Calculated properties

| Compound | Symmetry | System | Method | Remark | Result | lab value |
|---|---|---|---|---|---|---|
| w-BN | P63mc | Zn substituting for B, 1 in 18 | HSE06 | - | computed largest energy gap near the Fermi level 5.694 eV; computed energy separation between the highest filled and lowest empty states 0.000 eV; maximum local spin moment 0.156 Bohr magnetons | undoped BN (hexagonal, P63/mmc): band gap 5.96 eV (indirect) |
| MgCaC2N4 | C2/m, #12 | - | PET-OMAD-S (machine-learned potential) | - | lowest zone-center optical phonon frequency (negative if imaginary) 168.1 cm-1 | - |
| ordered CdS0.8Se0.2 | Imm2, #44 | (100)-oriented surface, 6.2 Å film | HSE06@PBE | - | computed Eg (direct) 2.539 eV | - |
| HfNb2VO8 | Pmmm | - | PBEsol | doubtful: the cell and its end members may not have kept one structure | enthalpy of mixing ΔH_mix from the Pmmm end members HfV3O8 and HfNb3O8 -36.05 meV atom⁻¹ | - |
| PtHfSi2 | Pmn2_1, #31 | (100)-oriented surface, 8.2 Å film | PBE | - | surface energy per unit area 1.09 J/m^2 | - |
| Mo2Se3Te | P3m1 | Br substituting for Se (site 1 of 3), under -3% of biaxial strain in the (0001) plane, 1 in 12 | PBE+D3(BJ) | - | a-axis length 3.231 Å; c-axis lattice parameter 13.15 Å; average distance from the impurity site to the 3 nearest atoms 2.600 Å; per-atom volume change ΔV/V0 0.169 % | - |
| CuNi | - | (001) surface slab, about 8 Å thick ({311} on the underlying cubic axes) | PBE | - | DOS within ~0.2 eV of EF 1.233 states/eV per atom | - |
| ordered Si1.5Ge0.5C | Pmm2, #25 | - | PBEsol | - | DOS within ~0.4 eV of EF 0.138 states/eV per atom | - |
| Pt2Si3 | P6_3/mmc, #194 | (0001)-oriented surface, 6.0 Å film | PBE | - | surface energy per unit area 1.15 J/m^2 | - |
| Al5InN6 | P3m1, #156 | point defect C(N) (site 4 of 6), 16.7% C | PBEsol | - | a-axis length 3.177 Å; c-axis lattice parameter 15.87 Å; average distance from the impurity site to the 4 nearest atoms 2.013 Å; per-atom volume change ΔV/V0 2.835 % | - |
| wurtzite ZnO | P63mc | (10-10) surface, 5.6 Å film | HSE06@PBE | - | computed Eg (direct) 2.998 eV | bulk ZnO (P63mc): band gap 3.24 eV (powder, diffuse reflectance) |
| ZnMg2Cl6 | - | point defect Br(Cl) (next to 1 Mg and 2 Zn) in a sheet, 1 in 18 | LDA | - | electron affinity (EA) 3.21 eV | - |
| orthorhombic Ca2Si | Pnma | Co substituting for Ca (4-fold site), 1 in 16 | revPBE | doubtful: the moment doesn't fit the electron count, so bands are partly filled on this k-mesh | computed energy separation between the highest filled and lowest empty states 0.000 eV | - |
| NiFeN | P4/mmm, #123 | - | PBE | - | a-axis length 2.794 Å; c-axis lattice parameter 3.729 Å | a = 2.83, c = 3.713 Å (filled-up AuCu I type (tP3)) |
| SnCuNi2 | Ama2, #40 | - | RPBE | - | computed bandgap 0.00 eV | - |
| ordered AlSe0.5S0.5 | Pmn2_1, #31 | (100)-oriented surface, 5.6 Å film | PBE0@PBE | - | electron affinity (EA) 3.77 eV | - |
| zinc blende AlP | F-43m, #216 | (110)-oriented surface, 7.7 Å film | LDA | - | computed bandgap 1.32 eV | bulk AlP (F-43m): band gap 2.5 eV (4 K, excitonic edge of the indirect gap) |
| Fe | - | (111) surface slab, about 8 Å thick | PBE | - | computed bandgap 0.00 eV | - |
| Ta4C3N | Fmm2 | - | PET-MAD-S 1.6 (machine-learned potential) | - | volume 11.3 Å³/atom | - |
| Fe7Ni | Cmmm | neutral Fe vacancy (site 4 of 4), 32-atom cell, Ni-rich | PBEsol | - | formation enthalpy 2.14 eV | - |
| wurtzite AlAs | P63mc | neutral H interstitial, 36-atom cell | r²SCAN | - | maximum host-atom displacement 0.452 Å | - |
| PdNiSi2 | Pmn21 | - | PBEsol | - | bulk elastic modulus 176 GPa | - |
| SnTiSe4 | C2/m, #12 | - | PBE+D3(BJ) | - | E_f -0.68 eV atom⁻¹ | - |
| SnK4Te4 | P-43m, #215 | point defect As(Te), 6.25% As | PBEsol | - | a-axis length 7.121 Å; mean separation between the doped site and its nearest neighbour (NN) 2.565 Å; per-atom volume change ΔV/V0 -0.702 % | - |